DFT results

- MnTe₂Zn (R3m), (112̄0) face, 8.7 Å thick film: PET-OMat-S (machine-learned potential) (remark: not the ground state) surface energy γ 0.26 J/m2
- InSSbTe₂ (R3m): DFT-LDA computed band gap 0.00 eV
- MoPt₂ (Immm): DFT (PBEsol) ΔH_f -0.40 eV atom⁻¹
- hexagonal CdS, (101̄0) face, 7.2 Å thick film: DFT (PBEsol) EA 4.35 eV [experimental value: CdS (P63mc): electron affinity = 4.5 eV (n-type)]
- rock-salt NZr, (0 0 1) face, 11.5 Å thick film: RPBE WF 1.96 eV [experimental value: NZr (Fm-3m): work function = 3.9 eV]
- CuPt-ordered AlInP₂: PET-OMat-S (machine-learned potential) ΔH_f -0.40 eV atom⁻¹
- BiRbTl₂ (I4/mmm), -0.8% biaxial strain in the (001) plane: DFT (PBE) density of states within about 0.4 eV of the Fermi energy 0.233 states/eV per atom
- AlInO₃ (R3̄), N-for-O substitution (NO), substitution level 1/24: HSE06@PBE computed largest gap near E_F 2.401 eV, computed E_LUMO − E_HOMO 2.401 eV, M_tot per cell 1 μB, max. atomic spin moment m_s 0.265 μB
- Mg₂STe (P3m1), neutral Te monovacancy (VTe), relative to the pure elements, supercell of 36 atoms: r2SCAN meta-GGA defect formation enthalpy ΔH_f 3.14 eV
- α-Si₂W: DFT (PBE) atomic volume 13.7 A^3/atom [experimental value: volume = 13.48 Å³/atom (diffraction)]
- tetragonal perovskite HfO₃Sr: DFT (PBEsol) (remark: doubtful: it includes the strain energy of another functional's geometry) ΔH_f -3.41 eV atom⁻¹ [experimental value: HfO3Sr (monoclinic): formation enthalpy = -1783.6 kJ/mol (298 K)]
- anti-rutile NTi₂, neutral N monovacancy (VN), supercell size: 24 atoms: r2SCAN meta-GGA density of states within about 0.4 eV of the Fermi energy 0.558 states/eV per atom
- Al₆In (C2/m), (1 0 0) face, 14.2 Å thick film: DFT (PBEsol) mean distance to the closest neighbouring atom 2.790 Å, extent of the slab's atomic coordinates along the surface normal 13.46 Å, minimum atomic pair distance r_min 2.717 Å
- Ge₄SiSn₃ (Cm), In-for-Sn substitution (InSn) (site 1 of 3), substitution level 1/12: DFT (PBE) computed E_LUMO − E_HOMO 0.000 eV
- As2Se3 (P21/c), sheet, 2 layers: PBE+D3(BJ) cleavage energy 0.46 J/m2
- AlIn₃Sb₄ (Cm): SevenNet-l3i5+D3(BJ) (machine-learned potential) Hill shear modulus 12.79 GPa, VRH Young's modulus 34.99 GPa, VRH Poisson's ratio 0.367, calculated Vickers hardness (empirical relation) 1.932 GPa, polycrystalline longitudinal elastic wave velocity v_l 3.385 km s⁻¹, polycrystalline transverse sound velocity 1.550 km s⁻¹